Simulation summary

* MoO3-II (P21/m), -1.5% uniaxial strain along [001]: rVV10 volume 13 Å^3/atom [measured: unstrained MoO3 (Pnma): volume 12.68 Å³/atom (diffraction)]